| Crystal | Symmetry | Case | lab value | Theory | Remark | Result |
|---|---|---|---|---|---|---|
| HfSiC$_2$ | No. 115 | - | - | PET-OMat-S (machine-learned potential) | - | bulk modulus 168 GPa |
| Sc$_5$In$_2$N$_7$ | No. 71 | - | - | PBEsol | - | longest distance from Sc to its first shell of neighbours 2.278 Å |
| WTe$_2$ | - | sheet, uniaxial ΔL/L$_0$ = +2% along the in-plane direction orthogonal to a shortest lattice vector | - | PBEsol | - | work function 4.4 eV |
| ScNbN$_2$I$_2$ | No. 187 | - | - | r2SCAN | - | density of states within about 0.2 eV of the Fermi level 0.591 states/eV per atom |
| cubic Laves phase LaAl$_2$ | - | - | Debye temperature 352 K (calorimetric, low-temperature heat capacity) | vdW-DF-cx | - | Poisson's ratio (Hill average) 0.226; longitudinal speed of sound in a polycrystal 5.268 km/s; transverse speed of sound in a polycrystal 3.134 km/s; elastic Debye temperature 368.4 K |
| TiVO$_3$ | No. 148 | ε$_{biax}$ = +2% in the (11$\bar{2}$0) plane, all other strains zero | - | PBE | - | calculated smallest direct gap 0.492 eV |
| SnSi3CGe3 | Pmm2 | -1.2% biaxial strain in the (001) plane | - | GFN1-xTB (tight binding) | - | volume 20 Å³ per atom |
| KLaRu2O6 | P4/mmm | - | - | SevenNet-l3i5 (machine-learned potential) | - | lowest optical phonon at the zone centre (negative if imaginary) 41.21 cm⁻¹ |
| Ag$_2$TaNbO$_6$ | No. 146 | -1% (0001) biaxial strain | - | PBE | - | lattice constant a 5.514 Å; lattice constant c 14.12 Å; density 7.848 g/cm³; mean distance to the nearest neighbour 2.027 Å; shortest distance from Nb to its first shell of neighbours 1.927 Å; longest distance from Nb to its first shell of neighbours 2.098 Å |
| BN | - | sheet | - | PET-OMAD-S (machine-learned potential) | - | lowest optical phonon at the zone centre (negative if imaginary) 763.7 cm⁻¹ |
| wurtzite CdS | - | +0.8% (0001) biaxial strain | unstrained CdS (P63mc): band gap 2.4 eV (bulk) | HSE06 | - | calculated band gap 1.9 eV |
| Co$_4$TiZrSi$_4$ | No. 12 | - | - | PBEsol | - | volume 13 Å³ per atom |
| Na4Cu3NiF12 | Im-3m | - | - | PBE+U | - | largest spin moment on one atom 1.790 μB |
| Al$_2$SeS | - | sheet, +1.5% in-plane biaxial strain | - | r2SCAN+D4 | - | ionization energy 6.2 eV |
| SrPbTi2O6 | I-42m | - | - | PBE | doubtful | electron effective mass 0.65 electron masses |
| Cd$_3$SeTe$_2$ | No. 164 | external pressure of 4.5 GPa | - | PW91 | - | density of states within about 0.2 eV of the Fermi level 0.320 states/eV per atom |